Task: estimate the LDA result for MnAg2Au6Cu2 (C2/m, monoclinic).
Answer: electronic density of states near the Fermi level (within about 0.4 eV) 0.308 states/eV per atom, spin polarization near the Fermi level -10.90 % and maximum local spin moment 3.886 Bohr magnetons

Q: What does HSE give for Hf2SnGeO8 (Cmm2, orthorhombic)?
A: The calculated largest gap near EF is 4.365 eV and the calculated electronic gap between occupied and empty levels is 4.365 eV.

Task: estimate the r²SCAN result for a neutral Pd antisite on the Fe site (Pd_{Fe}) (site 1 of 3) in Fe3PdNi4 (Pmma, orthorhombic) (cell size N_atoms = 32).
Answer: electronic density of states near the Fermi level (within about 0.4 eV) 0.664 states/eV per atom, spin polarization near the Fermi level -58.45 %, net magnetic moment of the simulation cell (spin only) 45.65 Bohr magnetons and maximum local spin moment 3.155 Bohr magnetons

Q: What does PET-OMat-S (machine-learned potential) give for Sn7Si5 (Cm, monoclinic)?
A: The GH is 23.47 GPa, the aggregate Young's modulus Y (VRH) is 59.34 GPa, the maximum phonon frequency at Γ (simulation cell) is 384.9 cm⁻¹, the mixing energy relative to Si and Sn in the Cmcm structure is 128.9 meV per atom, the Hill-averaged Poisson ratio is 0.264 and the empirical Vickers hardness estimate is 3.544 GPa.

Task: estimate the r²SCAN result for the Pd5Ni2(100) surface (I4/mmm, tetragonal) (6.7 Å thick film).
Answer: calculated bandgap 0.0 eV

Q: What does HSE give for Ti incorporated on the Mn sublattice (Ti_{Mn}) in TaMn4Rh (F-43m, cubic) (1 in every 16 substituted) (remark: doubtful: the average over energy may be far from the value at the Fermi level itself, and can even change the other way)?
A: The electronic density of states near the Fermi level (within about 0.4 eV) is 0.582 states/eV per atom.

Task: estimate the r²SCAN result for Cs2AlH4F (P4/mmm).
Answer: average volume per atom 20 Å3/atom

Experiment gives BaLa2ZnO5 (I4/mcm) an optical gap of 4.7 eV (roughly, from a Tauc plot for an indirect gap, at an unstated temperature, by diffuse reflectance, on a powder).
Task: estimate the M06-HF result for Pb incorporated on the Ba sublattice (Pb_{Ba}) in BaLa2ZnO5 (I4/mcm, tetragonal) (1 in every 4 substituted).
Answer: calculated largest gap near EF 11.61 eV and calculated electronic gap between occupied and empty levels 11.61 eV

Q: What does GGA-PBEsol give for the L12 TiRh3(111) surface (6.6 Å thick film)?
A: The specific surface energy is 2.5 J m-2.

Q: What does r²SCAN give for Nb6C5N (P-31m, trigonal)?
A: The enthalpy of formation is -0.7 eV/atom.

Q: What does N12-SX give for Sb incorporated on the Se sublattice (Sb_{Se}) in a sheet of Mg2SeI2 (1 in every 7 substituted)?
A: The CBM depth below vacuum is 4.7 eV.

Task: estimate the DSH result for MgPd3O6 (Cmmm, orthorhombic).
Answer: calculated largest gap near EF 1.479 eV and calculated electronic gap between occupied and empty levels 1.479 eV